DFT results

formula	space group	case	theory	average volume per atom [Å³ per atom]	measured
TiB	Pnma	+1.2% biaxial strain in the (010) plane	HSE	10.7	unstrained TiB (Pnma): volume 10.67 Å³/atom (diffraction)
tetragonal Tl2MnSnTe4	No. 121	ε_biax = -2% in the (001) plane	GGA-PBEsol	29.4	unstrained Tl2MnSnTe4 (I-42m): volume 31.72 Å³/atom (175 K, diffraction)
monoclinic V3WCo4Ge4	No. 6	-	r²SCAN	12.7	-
RbAuF4	P4/mmm	at 10 GPa	MS0	16.8	RbAuF4 (I4/mcm) at ambient pressure: volume 18.86 Å³/atom (diffraction)
SrBi2SnO6	R3	-1.6% biaxial strain in the (10-10) plane	GGA-PBEsol	15.3	-
orthorhombic LiUFe4Sb4	No. 65	-	GGA-PBEsol	18.9	-
UCo2Ni2In	C2221	-	r²SCAN+rVV10	13.6	-
cubic HfSTe	No. 216	-	r²SCAN0	28.5	-
tetragonal Mn3Co4Si	No. 123	-	r²SCAN	11.3	-
tetragonal Cs2InI5	No. 123	-	PET-OMat-S (machine-learned potential)	54.3	-
SrCaRh2In8	Pmm2	-	r²SCAN	23.6	-
monoclinic Cu4Al2InBS8	No. 5	-	r²SCAN	17.9	-
rutile nickel(II) fluoride	-	-	PET-OMat-S (machine-learned potential)	11.5	volume 11.11 Å³/atom (diffraction)
triclinic C4H6N4O3Se2	No. 2	ε_biax = -0.8% in the (100) plane	r²SCAN+D3(BJ)-ATM	11.1	-
hexagonal BaMnCO3F2	No. 176	ferromagnetic (0001) planes stacked antiferromagnetically	r²SCAN	12.9	BaMnCO3F2 (P63/m): volume 12.95 Å³/atom (diffraction)
tetragonal Cu2ZnSnS4 (copper zinc tin sulfide)	No. 112	-	r²SCAN	19.8	Cu2ZnSnS4 (I-4): volume 20.02 Å³/atom (293 K, diffraction)
trigonal Nb2Mo2CN3	No. 156	-	r²SCAN	10.6	-
cubic Sc2RuNi	No. 225	-	PET-OMat-S (machine-learned potential)	16.2	-
Cu2Al5	R-3m	-1.6% biaxial strain in the (0001) plane	EAM (force field)	15.2	-
RhC6N6H3	P-31m	+2.4% biaxial strain in the (0001) plane	HSE	14.1	-
tetragonal ordered Cs0.5Na0.5ZnP	No. 99	-	GGA-PBEsol	23.4	-
rhombohedral Hg3Pb4S3Se4	No. 160	-	GGA-PBEsol	24.7	-
Ga6Al2Se5S3	P3m1	at 1 GPa	rev-vdW-DF2	23.0	-
tetragonal ordered Mg0.25Zn0.25Hg0.5Te	No. 121	-	HSE	33.3	-